First-principles data

When hexagonal cesium magnesium tribromide (space group P6₃/mmc) is calculated with r2SCAN+rVV10, the volume is 31.8 Å³/atom.
We ran r2SCAN+U on monoclinic MnThI<sub>6</sub> (space group C2/m) and found that its magnetic moment is 0.00 μB per atom.
We ran r2SCAN+D3 on alpha-titanium nitride iodide (space group Pmmn) and found that its calculated VBM–CBM gap is 0.07 eV.
We ran PBEsol on cubic Y<sub>4</sub>CoNi<sub>3</sub>Sb<sub>4</sub> (space group P-43m) and found that its calculated VBM–CBM gap is 0.00 eV.
When Cs2Co2O5 (space group I213) is calculated with r2SCAN+U, the magnetic moment is 0.00 μB per atom.
When hexagonal Co<sub>2</sub>OsPd<sub>2</sub> (space group P6<sub>3</sub>/mmc) is calculated with r²SCAN, the largest site-resolved magnetic moment is 2.01 μ_B, the μ<sub>0M</sub> is 0.00 T, the magnitude of the spin polarization at the Fermi level is 0.0 % and the magnetic energy difference ΔE = E<sub>other</sub> − E<sub>FM</sub> (lowest-energy other order) is -52.8 meV per magnetic atom.
We ran HSE06 on trigonal TlTa(BO<sub>3</sub>)<sub>2</sub> (space group P-3) and found that its calculated VBM–CBM gap is 4.52 eV.
When rhombohedral TiMo<sub>4</sub>B<sub>15</sub> (space group R3m) is calculated with PBE, the volume is 8.4 Å³/atom.
When orthorhombic WMnP (space group Pnma) is calculated with r²SCAN, the ρ<sub>calc</sub> is 11.87 g/cm³, the signed distance to the hull of all other phases (positive above) is 107 meV atom⁻¹, the E<sub>coh</sub> is 5.17 eV/atom and the density of states at the Fermi energy is 0.42 per eV per atom.
When monoclinic ThTe<sub>2</sub>Br<sub>2</sub> (space group C2/m) is calculated with rev-vdW-DF2, the magnetic moment is 0.00 μB per atom.
When tetragonal Cs₂PdI₂Br₄ (space group I4/mmm, No. 139) is calculated with r2SCAN+rVV10, the ρ<sub>calc</sub> is 4.99 g/cm³, the signed distance to the hull of all other phases (positive above) is -9 meV atom⁻¹ and the E<sub>coh</sub> is 2.77 eV/atom.
We ran r2SCAN+rVV10 on tetragonal BaNiC<sub>2</sub> (space group I-4m2) and found that its ΔH<sub>f</sub> is -0.07 eV/atom.
When tetragonal CaSO<sub>4</sub> (calcium sulfate) (space group I4<sub>1</sub>/amd) is calculated with a learned potential, harmonic, on a structure that the potential relaxed and DFT didn't, the MLIP-predicted lowest ω<sub>opt</sub>(Γ) (< 0 if imaginary) is 87 1/cm, the highest Γ-point phonon frequency without LO-TO splitting (machine-learning potential) is 1177 1/cm, the minimum phonon frequency over cell-doubling q-points with a machine-learned interatomic potential (negative values denote imaginary frequencies) is 61 1/cm, the imaginary soft-mode frequency from an ML potential (most negative value, 0 if none) is 0 1/cm, the maximum phonon frequency (machine-learning potential) is 1287 1/cm and the average vibrational frequency calculated with a machine-learned force field is 509 1/cm. When CaSO4 (Cmcm) is measured, the highest zone-centre phonon is 1160 cm⁻¹ (Raman).
When HgUO4 (space group Cmmm) is calculated with r²SCAN, the volume is 15.5 Å³/atom.
We ran r2SCAN+rVV10 on monoclinic ordered Na<sub>0.6</sub>Li<sub>1.4</sub>S (space group Cm) and found that its ρ<sub>calc</sub> is 1.85 g/cm³, its signed distance to the hull of all other phases (positive above) is 21 meV atom⁻¹ and its E<sub>coh</sub> is 3.44 eV/atom.
We ran r²SCAN on LaEu2Be2Si4 (space group Amm2) and found that its largest site-resolved magnetic moment is 6.80 μ_B, its μ<sub>0M</sub> is 0.96 T, its magnitude of the spin polarization at the Fermi level is 68 % and its magnetic energy difference ΔE = E<sub>other</sub> − E<sub>FM</sub> (lowest-energy other order) is 6 meV per magnetic atom.
We ran r²SCAN on cubic Pt<sub>2</sub>Pb (space group Fd-3m) and found that its volume is 19.1 Å³/atom.
When rhombohedral CsLuSe<sub>2</sub> (space group R-3m) is calculated with r²SCAN, the volume is 31.2 Å³/atom.
We ran r2SCAN+rVV10 on trigonal Ta<sub>2</sub>CS<sub>2</sub> (tantalum carbosulfide) (space group P3m1) and found that its volume is 15.9 Å³/atom.
When NiMoF6 (space group Fm-3m) is calculated with r²SCAN, the calculated VBM–CBM gap is 0.59 eV.
We ran PBE on hexagonal Mn<sub>2</sub>Au (space group P6/mmm) and found that its largest site-resolved magnetic moment is 3.07 μ_B, its μ<sub>0M</sub> is 0.00 T, its magnitude of the spin polarization at the Fermi level is 0.0 % and its magnetic energy difference ΔE = E<sub>other</sub> − E<sub>FM</sub> (lowest-energy other order) is -429 meV per magnetic atom. In experiments on Mn2Au (I4/mmm), the ordered moment is 4.56 μB (single crystal, for Mn, 295 K, single-crystal neutron diffraction).
When trigonal Ge<sub>4</sub>S<sub>3</sub>Cl<sub>2</sub> (space group P-3m1) is calculated with rev-vdW-DF2, the magnetic moment is 0.00 μB per atom.
We ran r2SCAN+rVV10 on trigonal Li<sub>6</sub>LaGe<sub>2</sub> (space group P-3m1) and found that its volume is 19.7 Å³/atom.
When rhombohedral Rb<sub>3</sub>LaBr<sub>6</sub> (space group R-3c) is calculated with HSE06, the calculated E<sub>g</sub>^dir is 5.63 eV.
We ran r2SCAN+rVV10 on BaRu2O5F2 (space group C2) and found that its magnetic moment is 0.00 μB per atom.
We ran PBEsol+DMFT at 600 K with U = 6.9 eV and a fixed double counting on Zr8Fe4B (space group Fd-3m) (u: 6.9, double counting: fixed, kelvin: 600) and found that its proportion of states on the magnetic ions at the poorer edge of the DMFT band gap, defined as 0 if the gap is absent or set by a broad band is 0.0 %.
We ran HSE06 on hexagonal Li<sub>2</sub>SrSn (space group P6<sub>3</sub>mc) and found that its volume is 27.4 Å³/atom.
We ran r²SCAN on Ti3Pt3ZnSb2 (space group Cc) and found that its ΔH<sub>f</sub> is -0.86 eV/atom.
We ran a study of an altermagnet's splitting in HSE06 (with r2SCAN's k-mesh correction) on NiCrO4 (space group Cmcm) (remark: from a coarse k-mesh) and found that its HSE06 mean altermagnetic band splitting is 0.024 eV.
When Cu4O5 (space group C2/c) is calculated with r²SCAN, the magnetic moment is 0.00 μB per atom.
When orthorhombic SbSBr (antimony sulfobromide) (space group Pmc2<sub>1</sub>) is calculated with r2SCAN+D4, the ΔH<sub>f</sub> is -0.45 eV/atom.
We ran r2SCAN+rVV10 on monoclinic Sc<sub>8</sub>C<sub>3</sub>N<sub>2</sub>H<sub>4</sub>Cl<sub>2</sub> (space group P2/m) (nonmagnetic calculation) and found that its ΔH<sub>f</sub> is -1.35 eV/atom.